Computed values

Task: estimate the GGA-PBE result for ScTe (P63/mmc, hexagonal).
Answer: volume 26 A^3/atom
Experimentally, it has a volume of 24.71 Å³/atom (293 K, diffraction).

Q: What does GGA-PBEsol give for Zn2SSe (R3m) (+2.4% uniaxial strain along [0001]) (remark: doubtful)?
A: The static dielectric constant is 10.

Task: estimate the DFT-LDA result for MnGe3S2Se2 (Imm2, orthorhombic).
Answer: max. atomic spin moment ms 4.706 μ_B

Q: What does GGA-PBE give for tetragonal BaFe2As2 (under uniaxial strain of +1.6% in the [001] direction)?
A: The volume is 20 A^3/atom.
In the lab, unstrained BaFe2As2 (I4/mmm) shows a volume of 20.43 Å³/atom (293 K, diffraction).

Task: estimate the MACE-MPA-0 (machine-learned potential) result for a two-dimensional (2D) nanosheet of MoReS4.
Answer: softest optical mode frequency at q = 0 (negative if unstable) 122.9 cm⁻¹

Task: estimate the r2SCAN+rVV10 result for Sc6FeSb2 (P-62m, hexagonal) ((0001)-plane biaxial strain: -3%, cell clamped out of plane).
Answer: density of states N(E) averaged over approximately EF ± 0.2 eV 0.850 states/eV per atom

Task: estimate the GGA-PBE result for half-Heusler MnPdSb (F-43m) (spins ferromagnetic).
Answer: net spin moment 1.4 Bohr magnetons per atom
Measurements on MnPdSb (F-43m) find a net moment of 1.32 μB/atom.

Q: What does r²SCAN give for HfNb3O8 (C222, orthorhombic)?
A: The ΔHf is -3.0 eV atom⁻¹.

Q: What does MACE-MPA-0 (machine-learned potential) give for TiPtSi (Pnma, orthorhombic) (-2.4% (100) biaxial strain)?
A: The strain energy Es is 18.23 meV per atom and the mean in-plane stress (negative in compression) is -8.134 GPa.

Q: What does r²SCAN give for Li3V2FeO6 (P-1, triclinic)?
A: The net spin moment is 0.0 Bohr magnetons per atom.

Q: What does GGA-PBE give for Sr3CrN3 (P63/m, hexagonal) (under 2.5 GPa pressure)?
A: The lattice parameter a is 7.679 Å, the c lattice constant is 5.216 Å, the theoretical density is 4.450 g/cm³, the mean nearest-neighbour (NN) spacing is 2.124 Å, the min. Sr–1NN distance is 2.658 Å and the first-shell Sr bond distance (max.) is 3.148 Å.
As measured, Sr3CrN3 (P63/m) at ambient pressure has a = 7.724, c = 5.249 Å (single crystal, single-crystal X-ray diffraction).

Q: What does GGA-PBEsol give for fluorite-type CoSi2 (Fm-3m) (-0.5% biaxial strain in the (111) plane) (remark: without LO-TO splitting)?
A: The top zone-centre optical mode is 351 cm⁻¹.

Task: estimate the r2SCAN+rVV10 result for TaCoW2 (F-43m) (+3% biaxial strain in the (001) plane) (remark: not the ground state).
Answer: net spin moment 0.5 Bohr magnetons per atom

Q: What does GGA-PBEsol give for Ca2TiPtO6 (C2/m, monoclinic)?
A: The min. Ti–1NN distance is 1.925 Å and the first-shell Ti bond distance (max.) is 2.013 Å.

Q: What does GGA-PBE give for epsilon-FeSi?
A: The calculated bandgap energy is 0.1 eV.
In the lab, FeSi (P213) shows a band gap of 0.06 eV (electrical transport).

Task: estimate the GGA-PBEsol result for MgZnSe2 (Imma, orthorhombic).
Answer: volume 19 A^3/atom

Task: estimate the GGA-PBEsol result for ZrTi3O8 (Cm) (+2% uniaxial strain along [100]).
Answer: volume 12 A^3/atom

Task: estimate the CHGNet 0.3.0 (machine-learned potential) result for H2TeO3 (P1, triclinic) (under 5 GPa pressure) (remark: doubtful: it relaxed to a cell whose proportions differ from the given one's by over 8%).
Answer: volume 10 A^3/atom

Q: What does PW91 give for WTa3 (P4/mmm, tetragonal) (remark: doubtful)?
A: The Fermi-surface average of vF is 5.876 10⁵ m/s.

Q: What does PET-OMat-S (machine-learned potential) give for Ga3NAs2 (I-4m2, tetragonal) (cell parameters taken from Al3NAs2)?
A: The modulus of rigidity (Hill average) is 51.79 GPa, the Hill-averaged Young's modulus is 132.6 GPa, the stiffness matrix element C11 is 192.4 GPa, the stiffness matrix element C12 is 41.58 GPa, the stiffness matrix element C13 is 74.50 GPa and the stiffness matrix element C33 is 140.8 GPa.

Task: estimate the GGA-PBEsol result for InSbNi2O6 (R3, rhombohedral) (-1% (0001) biaxial strain).
Answer: calculated lowest direct bandgap 0.222 eV

Task: estimate the PET-OMat-S (machine-learned potential) result for Y2CoAg (P4/mmm, tetragonal).
Answer: ΔHf -0.3 eV atom⁻¹

Task: estimate the GFN1-xTB (tight binding) result for TaSi5C6 (P3m1) (+3% biaxial strain in the (0001) plane, other dimensions held).
Answer: density of states N(E) averaged over approximately EF ± 0.4 eV 0.223 states/eV per atom, strain energy Es 29.13 meV per atom and mean in-plane stress (negative in compression) 12.49 GPa

Task: estimate the DFT-LDA result for ilmenite MgTiO3.
Answer: volume 10 A^3/atom
In experiments on MgTiO3 (R-3), the volume is 10.26 Å³/atom (diffraction).